Crystal, Symmetry, Theory, Heat of formation [eV/atom], experiment
FeTiO3, Cc, r2SCAN+U, -2.57, FeTiO3 (R-3): formation enthalpy -295.55 kcal/mol (298 K)
Sc₂SnTe₄, C2/m, r2SCAN+rVV10, -1.07, -
orthorhombic samarium fluoride, -, r2SCAN, -4.49, "formation enthalpy -1669 kJ/mol (298.15 K, calorimetry)"
CdZn2O3, Cc, r2SCAN, -1.46, -
NdOCl, P4/nmm, r2SCAN, -3.39, "formation enthalpy -980 kJ/mol (powder, 298 K)"
GaSnMoO6, P42nm, r2SCAN+U, -2.01, -
Cr₂VS₄, C2/m, r2SCAN, -1.16, -
PuSbTe, P4/nmm, r2SCAN+rVV10, -1.14, -